DFT results

Q: What does GGA-PBE give for AlSc3O6 [#146] (uniaxially strained by -3% along [0001]) (remark: doubtful)?
A: The me* is 2.87 m_0.

Q: What does GGA-PBE give for FeAu7 [#229]?
A: The density of states within about 0.2 eV of the Fermi energy is 0.822 states/eV per atom, the spin polarization near EF is -55.81 % and the max. atomic spin moment ms is 3.105 μ_B.

Q: What does SCAN give for GeZr3O8 [#38]?
A: The calculated Eg (direct) is 2.992 eV.

Q: What does GGA-PBEsol give for Au2In [#194]?
A: The formation energy from the elements is -0.13 eV/atom.

Task: estimate the GGA-PBEsol result for ordered ZnS0.75Se0.25 [#156].
Answer: incompressibility 74 GPa

Q: What does mBJ give for Ge2Sb2Se5 [#8]?
A: The calculated bandgap is 0.17 eV.

Task: estimate the mBJ result for Pb2ZrTiO6 (PZT 50/50) [#123].
Answer: directionally averaged hole effective mass (harmonic mean) 0.540 m_0

Task: estimate the GGA-PBEsol result for a 2D sheet of PbSe (lead(II) selenide) (-0.5% in-plane uniaxial strain perpendicular to the shortest lattice vector).
Answer: lowest zone-centre optic mode frequency (negative when imaginary) 36.03 1/cm

Q: What does LDA give for In5ScN6 [#157] (in the In5AlN6 lattice)?
A: The directionally averaged hole effective mass (harmonic mean) is 0.381 m_0.

Q: What does GGA-PBE give for ordered Si0.5Sn0.5 [#15] (+1% equibiaxial strain in (001))?
A: The longest Si bond length in the first coordination shell is 2.642 Å and the (001) out-of-plane strain is -0.864 %.

Q: What does GGA-PBE give for Cd4S3Se [Pmm2] (+1.6% biaxial strain in the (001) plane)?
A: The unit-cell parameter a is 4.305 Å, the unit cell dimension b is 8.617 Å, the length of lattice vector c is 5.852 Å, the density is 4.779 g/cm^3, the average nearest-neighbour interatomic distance is 2.589 Å and the shortest Cd–neighbor distance in the first coordination shell is 2.571 Å.

Q: What does WC give for PbAl2HfO6 [#123] (remark: doubtful)?
A: The directionally averaged hole effective mass (harmonic mean) is 2.469 m_0.

Task: estimate the PBE+D3(BJ) result for WReS3Te [#156].
Answer: net magnetic moment μ 0.04 μB per atom

Q: What does WC give for CoCu [#187]?
A: The density of states within about 0.2 eV of the Fermi energy is 1.022 states/eV per atom, the average Fermi velocity is 3.144 10⁵ m/s, the spin polarization near EF is -65.62 % and the max. atomic spin moment ms is 1.588 μ_B.

Q: What does GFN1-xTB (tight binding) give for ordered Sn0.5Ge0.5 [#164]?
A: The G_Hill is 12.88 GPa, the Young's modulus E in the Hill approximation is 35.83 GPa, the elastic stiffness coefficient c11 is 65.02 GPa, the elastic stiffness coefficient c12 is 52.52 GPa, the elastic stiffness coefficient c13 is 37.62 GPa and the elastic stiffness coefficient c33 is 111.6 GPa.

Task: estimate the GGA-PBEsol result for BaSrTi2O6 [Pm].
Answer: unit-cell parameter a 3.951 Å, unit cell dimension b 7.861 Å, length of lattice vector c 3.961 Å, density 5.624 g/cm^3, average nearest-neighbour interatomic distance 2.073 Å and lattice angle β of the conventional cell 90.10 degrees

Q: What does GGA-PBEsol give for Mo2BC (molybdenum borocarbide) [#119] (-1% equibiaxial strain in (001))?
A: The (001) out-of-plane strain is 1.337 %.

Task: estimate the GGA-PBEsol result for Cs2PbSnI6 [#83] (-3.6% equibiaxial strain in (001)).
Answer: unit-cell parameter a 8.252 Å, length of lattice vector c 6.429 Å, density 5.133 g/cm^3, average nearest-neighbour interatomic distance 3.223 Å, shortest Cs–neighbor distance in the first coordination shell 3.793 Å and longest Cs bond length in the first coordination shell 4.126 Å

Task: estimate the r²SCAN result for LiZrNbAg [#25] (-1% equibiaxial strain in (100)).
Answer: density of states within about 0.2 eV of the Fermi energy 0.831 states/eV per atom and half-trace of the in-plane stress tensor (compression negative) -1.450 GPa

Q: What does PBE+D3(BJ) give for AlB5N5P [#8]?
A: The unit-cell parameter a is 13.15 Å, the unit cell dimension b is 2.506 Å, the density is 2.114 g/cm^3, the average nearest-neighbour interatomic distance is 1.520 Å, the lattice angle β of the conventional cell is 123.3 degrees and the shortest N–neighbor distance in the first coordination shell is 1.432 Å.

Measurements on CuGaS1.5Se0.5 (alloy, I-42d) find a band gap of 2.29 eV (experimental value quoted from Samanta).
Task: estimate the GGA-PBE result for Cu2Ga2S3Se [Pc].
Answer: calculated bandgap 0.67 eV

Experiment gives Li3Sb (Fm-3m) a smallest direct gap of 3.1 eV (film, optical).
Q: What does GW (G0W0 from PBEsol) give for Li3Sb [Fm-3m] (+1.2% biaxial strain in the (111) plane)?
A: The calculated Eg (direct) is 2.833 eV.

Q: What does PBE+U give for Co2InCrO5 [#194]?
A: The max. atomic spin moment ms is 3.070 μ_B.

Task: estimate the PBE+D3(BJ) result for HfSSe [#156] (uniaxially strained by -1.5% along [0001]).
Answer: cell volume per atom 22.6 A^3/atom